Simulation summary

When KSbP₂S₆ (space group P2₁) is calculated with HISS, the calculated HISS band gap is 3.50 eV and the calculated excess of the smallest direct bandgap over the fundamental bandgap at the HISS level is 0.00 eV. When it is measured, the band gap is 2.9 eV (powder, 295 K, UV-vis diffuse reflectance). When HgBaI₂ (space group Fm3̄m) is calculated with HISS, the calculated HISS band gap is 2.98 eV and the calculated excess of the smallest direct bandgap over the fundamental bandgap at the HISS level is 0.59 eV. When strontium nitride bromide (Sr₂NBr) (space group R3̄m) is calculated with HISS, the calculated HISS band gap is 3.33 eV and the calculated excess of the smallest direct bandgap over the fundamental bandgap at the HISS level is 0.00 eV. We ran HISS on gamma-indium monoselenide (space group R3m) and found that its calculated HISS band gap is 1.47 eV and its calculated excess of the smallest direct bandgap over the fundamental bandgap at the HISS level is 0.00 eV. In experiments on it, the band gap is 1.29 eV (γ). When Cd₂LiAsI₂ (space group I4̄m2) is calculated with HISS, the calculated HISS band gap is 2.23 eV and the calculated excess of the smallest direct bandgap over the fundamental bandgap at the HISS level is 0.20 eV. When InTlBr₂ (space group Pmma) is calculated with HISS, the calculated HISS band gap is 1.93 eV and the calculated excess of the smallest direct bandgap over the fundamental bandgap at the HISS level is 0.17 eV. We ran HISS on Ca3(BH4)3As (space group P-43m) and found that its calculated HISS band gap is 2.70 eV and its calculated excess of the smallest direct bandgap over the fundamental bandgap at the HISS level is 0.00 eV. When CH (space group P-3m1) is calculated with HISS, the calculated HISS band gap is 5.06 eV and the calculated excess of the smallest direct bandgap over the fundamental bandgap at the HISS level is 0.00 eV. When Hg₂Sb₄O₅Br₄ (space group C2/c) is calculated with HISS, the calculated HISS band gap is 3.46 eV and the calculated excess of the smallest direct bandgap over the fundamental bandgap at the HISS level is 0.00 eV. We ran HISS on Cd₄Mn₂Ba₃Sb₆ (space group C2/m) and found that its calculated HISS band gap is 1.08 eV and its calculated excess of the smallest direct bandgap over the fundamental bandgap at the HISS level is 0.05 eV.